{"formula": "Al2 Ge1 Te1", "sg": "I-42d", "xc": "QSGW with the vertex", "band gap by QSGW with the vertex [eV]": 1.92, "least direct gap by QSGW with the vertex [eV]": 1.92}
{"formula": "Ag2 Be1 Sn1 Te4", "sg": "I-42m", "xc": "QSGW with the vertex", "band gap by QSGW with the vertex [eV]": 0.51, "least direct gap by QSGW with the vertex [eV]": 0.51}
{"formula": "Cd1 Mg1 P4 Si2", "sg": "I-4", "xc": "QSGW with the vertex", "band gap by QSGW with the vertex [eV]": 2.39, "least direct gap by QSGW with the vertex [eV]": 2.39}
{"formula": "double perovskite Cs₂NaBiCl₆", "xc": "QSGW with the vertex", "band gap by QSGW with the vertex [eV]": 6.38, "least direct gap by QSGW with the vertex [eV]": 6.60, "experiment": "optical gap = 3.1 eV (powder, diffuse reflectance)"}
{"formula": "scheelite SrWO₄", "sg": "I4₁/a", "xc": "QSGW with the vertex", "band gap by QSGW with the vertex [eV]": 7.77, "least direct gap by QSGW with the vertex [eV]": 7.77}